Formula & Symmetry & Case & Theory & Remark & Result & experiment \\
\hline
In$_3$Ni$_3$Rh$_3$ScY$_2$ & Imm2 & +1% equibiaxial strain in (010) & PET-OMAD-S (machine-learned potential) & - & energy relative to the unstrained cell 1.918 meV/atom; mean in-plane stress, positive in tension 1.803 GPa & - \\
In$_2$Ga$_3$P$_2$Bi$_3$ & R3m & - & r2SCAN meta-GGA & - & density 6.362 g/cm³; mean distance to the nearest neighbour 2.584 Å; lattice constant a 4.349 Å; lattice constant c 53.90 Å; mean distance from the Bi site to its 4 nearest neighbours 2.758 Å & - \\
ordered ZnS$_{0.2}$Se$_{0.8}$ & R3m & - & DD-RSH-CAM & - & theoretical smallest direct gap 3.006 eV & ZnS0.2Se0.8 (P63mc): band gap 2.84 eV (nanostructure, UV-vis absorption edge) \\
Zn$_5$MgS$_5$Se & P3m1 & - & r2SCAN meta-GGA & - & lowest optical phonon at the zone centre (negative if imaginary) 36.29 cm⁻¹; mean lattice thermal conductivity at 300 K 13.45 W/(m K); lattice thermal conductivity across the c axis at 300 K 15.60 W/(m K); mean lattice thermal conductivity at 300 K with a single isotope of each element 13.98 W/(m K) & - \\
tetragonal SrZrO3 & I4/mcm & - & r2SCAN+D3(BJ)-ATM & - & highest zone-centre vibration of the computed cell 813.7 cm⁻¹ & - \\
VAg$_2$BaS$_4$ & I222 & - & WC & - & density of states within about 0.4 eV of the Fermi level 0.314 states/eV per atom; spin polarisation near the Fermi level 93.20 %; largest spin moment on one atom 1.084 μB & - \\
distrontium cuprate (Sr$_2$CuO$_3$) & Immm & - & r2SCAN meta-GGA & - & density of states within about 0.2 eV of the Fermi level 0.116 states/eV per atom; shear modulus (Hill average) 60.77 GPa; Young's modulus (Hill average) 153.5 GPa; Poisson's ratio (Hill average) 0.263; longitudinal speed of sound in a polycrystal 5.885 km/s; transverse speed of sound in a polycrystal 3.337 km/s & - \\
SeP$_2$O$_6$F$_2$ & P$\bar{3}$ & - & r2SCAN+D3(BJ) & doubtful & electron effective mass 3.59 m_e & - \\
GaNa$_2$F$_5$ & P4/mmm & - & HSE06 hybrid DFT & - & formation energy -2.75 eV/atom & - \\
ordered Ga$_{0.8}$Al$_{0.2}$P$_{0.4}$As$_{0.6}$ & R3m & +3% equibiaxial strain in (0001) & DFT-LDA & - & theoretical band gap 0.40 eV & - \\
indium phosphide (InP) & P$\bar{6}$m2 & - & RPA@r2SCAN & - & formation energy 0.13 eV/atom & InP (F-43m): formation enthalpy -22 kcal/mol \\
Ga$_2$ZnSiP$_4$ & I$\bar{4}$2m & - & MACE-MPA-0 (machine-learned potential) & - & highest zone-centre vibration of the computed cell 425.5 cm⁻¹ & - \\
Ag$_3$Ru$_3$Mo$_2$ & Amm2 & - & r2SCAN+SOC & - & volume 15.4 Å³/atom & - \\
SnGaTi$_4$ & C2/m & - & HSE06 hybrid DFT & - & volume 17.1 Å³/atom & - \\
Pd4PtAg4 & I4/mmm & +1% uniaxial strain along [001] & r2SCAN meta-GGA & - & volume 15.9 Å³/atom & - \\
ordered Mg$_{0.25}$Cd$_{0.25}$Hg$_{0.5}$Te & P3m1 & - & r2SCAN meta-GGA & - & lowest optical phonon at the zone centre (negative if imaginary) 17.57 cm⁻¹; mean lattice thermal conductivity at 300 K 1.239 W/(m K); lattice thermal conductivity across the c axis at 300 K 1.430 W/(m K); lattice thermal conductivity along the c axis at 300 K 0.857 W/(m K); mean lattice thermal conductivity at 300 K with a single isotope of each element 1.251 W/(m K) & - \\
K3AgC4N4 & R3c & - & r2SCAN meta-GGA & - & density 2.241 g/cm³; mean distance to the nearest neighbour 1.659 Å; lattice constant a 9.893 Å; lattice constant c 17.27 Å; mean distance from the Ag site to its 4 nearest neighbours 2.185 Å & - \\
Ga$_4$NP$_2$As & I$\bar{4}$2m & +3.6% [110]/[001] shear strain & GFN1-xTB (tight binding) & without LO-TO splitting & highest zone-center phonon 368 cm-1 & - \\
Ag$_2$BaSiSe$_4$ & I222 & - & TM & - & hole mass (harmonic mean over directions) 0.389 m_e & - \\
Zn$_2$CdSTe$_2$ & I$\bar{4}$m2 & -3% [001] uniaxial strain & MACE-MPA-0 (machine-learned potential) & - & energy relative to the unstrained cell 2.383 meV/atom; uniaxial stress, positive in tension -0.839 GPa & - \\
barium azide (BaN$_6$) & Fddd & - & r2SCAN+D3(BJ) & - & electron effective mass 0.82 m_e & - \\
Mo$_2$VNb & Fm$\bar{3}$m & - & PET-OMAD-S (machine-learned potential) & without LO-TO splitting & highest zone-center phonon 273 cm-1 & - \\
ordered In$_{0.5}$Ga$_{0.5}$P$_{0.5}$Sb$_{0.5}$ & P2$_1$/m & - & DFT (PBEsol) & - & theoretical band gap 0.00 eV & - \\
SrCaZnBi2 & Cmc21 & - & DFT (PBEsol) & - & volume 30.2 Å³/atom & - \\